Calculated properties

Crystal; Symmetry; System; Theory; Remark; Result; experiment
carbon; Fd-3m, No. 227; +2.4% biaxial strain in the (001) plane; SCC-DFTB (tight binding); -; volume 5.9 A^3/atom; unstrained C (Fd-3m): volume 5.67 Å³/atom (303 K, diffraction)
CuSe; Cmcm; +0.75% uniaxial strain along [001]; MS2; -; near-Fermi-level density of states (DOS, window half-width ≈ 0.4 eV) 0.355 states/eV per atom; -
scandium niobate; Pmn21, No. 31; -3% uniaxial strain along [001]; DFT-PBEsol; -; "E(ε) − E(0) 7.748 meV per atom; uniaxial tensile stress (negative in compression) -7.199 GPa"; -
tetradymite-type Sb2SeTe2; -; +0.8% biaxial strain in the (0001) plane; vdW-DF-C09; -; wavenumber of the lowest-lying optical phonon at the Brillouin zone centre (negative if imaginary) 43.78 cm-1; -
ordered Ge0.5Si0.5O2; P63, No. 173; at 6 GPa; WC; -; hole effective mass (harmonic mean over directions) 1.974 m0; -
Nb7Co6; R-3m, No. 166; -; DFT-r2SCAN; -; near-Fermi-level density of states (DOS, window half-width ≈ 0.4 eV) 0.982 states/eV per atom; -
La2BiAlO6; P4/mmm; -; DFT-PBEsol; -; volume 13.9 A^3/atom; -
ordered In0.25Ga0.75P; R3m, No. 160; +2.4% biaxial strain in the (11-20) plane, other dimensions held; DFT-PBE; -; conduction-band effective mass 0.07 m0; -
TiTaNbC3; I4mm, No. 107; -; SevenNet-l3i5 (machine-learned potential); -; volume 11.0 A^3/atom; -
Na2SrGeS4; I-42m, No. 121; +1.5% uniaxial strain along [001]; DFT-PBEsol; -; "E(ε) − E(0) 0.687 meV per atom; uniaxial tensile stress (negative in compression) 0.732 GPa"; -
ZrSi3O8; P-4m2, No. 115; at 12 GPa; AM05; -; calculated electronic band gap 3.47 eV; -
tellurium; Pm-3m, No. 221; +4.5% shear strain between [110] and [001]; r2SCAN+D3(BJ); doubtful; E(ε) − E(0) 1.066 meV per atom; -
CuSn4; Ccce, No. 68; +3% biaxial strain in the (010) plane, other dimensions held; DFT-PBE; doubtful; "near-Fermi-level density of states (DOS, window half-width ≈ 0.2 eV) 0.522 states/eV per atom; E(ε) − E(0) 15.88 meV per atom"; -
In3GaAl2Sb6; Cm, No. 8; -; PET-OMAD-S+D3(BJ) (machine-learned potential); -; elastic Debye temperature θ_D 221.4 K; -
In2GaAlP4; Cm, No. 8; -; revTPSS; -; calculated electronic band gap 1.29 eV; Al0.25Ga0.25In0.5P (alloy, F-43m): band gap 2.25 eV (disordered alloy, at direct-indirect crossover composition)
Ta2CrC3; C2/m, No. 12; -; DFT-PBEsol; -; calculated electronic band gap 0.00 eV; -
rock-salt MgS; Fm-3m; -; DFT-PBE; -; volume 17.8 A^3/atom; volume 17.61 Å³/atom (diffraction)
AlGaP2; P-4m2; -1.5% uniaxial strain along [110]; DFT-PBEsol; without LO-TO splitting; highest optical phonon frequency at Γ 436 cm-1; -
ordered Hf0.8Zr0.2N; I4/mmm, No. 139; -; DFT-r2SCAN; -; "cell parameter a 3.198 Å; lattice parameter c 22.68 Å; calculated density 12.53 g/cc; nearest-neighbor distance averaged over all atoms 2.251 Å; shortest bond length from Hf to its first coordination sphere 2.244 Å; longest Hf bond length in the first coordination shell 2.272 Å"; -
HfNbO4; Pmn21, No. 31; -; DFT-PBE; -; "calculated density 7.438 g/cc; nearest-neighbor distance averaged over all atoms 2.053 Å; cell parameter a 3.121 Å; unit cell dimension b 9.777 Å; lattice parameter c 4.908 Å; ⟨d⟩ from the Nb site to its 6 NNs 2.076 Å"; -
Hf3Mo3C2N4; P-3m1, No. 164; at 5 GPa; DFT-r2SCAN; -; relative change in volume ΔV/V_0 -1.758 %; -
GaAl2As3; Imm2, No. 44; -; DFT-PBE; doubtful: it includes the strain energy of another functional's geometry; enthalpy of formation -0.43 eV/atom; -
ordered Zr0.5Ti0.5Ir2; F-43m, No. 216; -; DFT-PBE; -; enthalpy of formation -0.54 eV/atom; -
ordered Sn0.5Ge0.5Te; Pmn21, No. 31; at 4 GPa; r2SCAN+rVV10; -; N(E_F) 0.066 states/eV per atom; -
ordered Sn0.5Ge0.5O2; Pnc2, No. 30; -3% biaxial strain in the (001) plane; DFT-r2SCAN; -; conduction-band effective mass 0.24 m0; -
vanadium(III) oxyfluoride; P21/c, No. 14; +1% uniaxial strain along [001]; CHGNet 0.3.0 (machine-learned potential); -; "E(ε) − E(0) 0.469 meV per atom; uniaxial tensile stress (negative in compression) 1.315 GPa"; -
FeNbO2F2; Imma, No. 74; -; PBE+U; -; net spin moment 0.60 μB/atom; -
ordered Sn2.25Si0.75O4; C222, No. 21; -; DFT-r2SCAN; -; longest Si bond length in the first coordination shell 1.874 Å; -
W2TiRuO8; Pm; +1% biaxial strain in the (001) plane; DFT-r2SCAN; -; calculated electronic band gap 0.00 eV; -
bismuth oxide; Fd-3m, No. 227; -; r2SCAN+D3(BJ); -; conduction-band effective mass 0.53 m0; -
Heusler ZrCu2Al; Fm-3m, No. 225; -; DFT-PBEsol; without LO-TO splitting; highest optical phonon frequency at Γ 264 cm-1; -
Ru3Si; Fm-3m; -; revPBE; -; "near-Fermi-level density of states (DOS, window half-width ≈ 0.2 eV) 1.283 states/eV per atom; mean carrier speed at the Fermi energy 2.429 10⁵ m/s; electron spin polarization in an energy window around E_F 8.06 %; maximum site-projected spin moment 0.991 Bohr magnetons"; -